Computed values

CuNiSb (space group P4/nmm) was studied in vdW-DF2, where its average volume per atom equals 17.9 Å³/atom.
Li1 Ru2 Si1 (space group Fm3̄m) was studied in GGA-PBEsol, where its average volume per atom equals 11.9 Å³/atom.
Co1 O2 Pb2 Se2 Zn1 (space group P3m1) was studied in GGA-PBEsol (remark: not the ground state), where its average volume per atom equals 19.8 Å³/atom.
Within PET-OMAD-S+D3(BJ) (machine-learned potential), Al3 P2 Sb1 (space group P3m1) (-1.6% uniaxial strain along [11-20]) is found to have an average volume per atom of 22.2 Å³/atom.
Within HSE, LaPtGaN (space group P4/nmm) is found to have an average volume per atom of 17.6 Å³/atom.
Ti2TaMoC4 (space group P2/m) was studied in PET-OMat-S (machine-learned potential), where its average volume per atom equals 10.5 Å³/atom.
Within SOGGA11, CaTi2O4-type MgAl₂O₄ is found to have an average volume per atom of 8.6 Å³/atom. When MgAl2O4 (Fd-3m) is measured, the volume is 9.42 Å³/atom (diffraction).
Within GGA-PBEsol, Be1 Mg3 S1 Te3 (space group Cm) is found to have an average volume per atom of 27.5 Å³/atom.
O8 Se1 Te3 (space group C2) (at 8 GPa) was studied in r²SCAN, where its average volume per atom equals 12.9 Å³/atom. Measurements on O8 Se1 Te3 (P-1) at ambient pressure find a volume of 14.64 Å³/atom (diffraction).
Within WC, Au1 Ba1 Ca1 Sb1 (space group F4̄3m) is found to have an average volume per atom of 29.7 Å³/atom.
Within HSE, Cu3AsS4 (space group P-43m) (+1% uniaxial strain along [110]) is found to have an average volume per atom of 18.5 Å³/atom. As measured, unstrained Cu3AsS4 (Pmn21) has a volume of 18.37 Å³/atom (diffraction).
Within r²SCAN, B5 N4 P1 (space group I4̄) (+2.4% uniaxial strain along [001]) is found to have an average volume per atom of 7.1 Å³/atom.
Within r²SCAN, Ba10CaLa (space group I4/mmm) is found to have an average volume per atom of 59.8 Å³/atom.
Br4 K2 Pt1 (space group P4/mmm) was studied in GGA-PBEsol, where its average volume per atom equals 33.1 Å³/atom.
Ca1 Ga2 Si2 (space group P6₃/mmc) was studied in LDA, where its average volume per atom equals 20.0 Å³/atom.
In2Ga2As3Sb (space group P3m1) (at 1.5 GPa) was studied in r²SCAN, where its average volume per atom equals 26.5 Å³/atom.